DFT results

formula, symmetry, method, volume per atom [Å3/atom], measured
monoclinic Al₃B₂P₅O₂₀, P2₁, r²SCAN, 13.0, -
tetragonal Li₂PtH₄, P4/mmm, PBEsol, 9.1, -
monoclinic Eu₂PO₃N, C2/m, r²SCAN+rVV10, 13.3, -
cubic rubidium cobalt trifluoride, Pm-3m, r²SCAN+U, 14.0, -
rhombohedral KAgF₆, R-3m, r²SCAN, 14.9, -
rhombohedral Bi₂CdSe₄, R-3m, r²SCAN+rVV10, 27.2, -
monoclinic Fe₂OCl₄, C2/c, r²SCAN+U+rVV10, 24.6, -
MgAu, Fd-3m, PBE, 18.2, MgAu (Pm-3m): volume 17.48 Å³/atom (diffraction)